Computed values

As measured, Pr3InN (Pm-3m) has a volume of 25.14 Å³/atom (diffraction). When inverse perovskite Pr3InN is calculated with DFT (r2SCAN), the V/N is 26.2 Å³/atom.